First-principles data

Task: estimate the MS0 result for a (100) film of TiCo2Al (about 9 Å thick (on the ordered crystal's own axes), with Ga for the outermost Al) (remark: doubtful: the cells may be in different spin or electronic states, so their differences needn't come from the stated change).
Answer: magnetic moment 0.34 μB per atom

When Cr0.25Pt0.75 (Pm-3m) is measured, the saturation moment per atom is 0.63 μB (spontaneous magnetization).
Task: estimate the GGA-PBEsol result for hexagonal CrPt3 [P6_3/mmc].
Answer: magnetic moment 0.58 μB per atom

Task: estimate the r²SCAN result for the (11-20) rhombohedral CoPd2Ni4 surface [R3m] (d_slab = 5.1 Å).
Answer: magnetic moment 0.85 μB per atom

Q: What does GGA-PBEsol give for the (100) tetragonal RuPd2NiGe2 surface [P4_2/nmc] (d_slab = 3.7 Å)?
A: The magnetic moment is 0.13 μB per atom.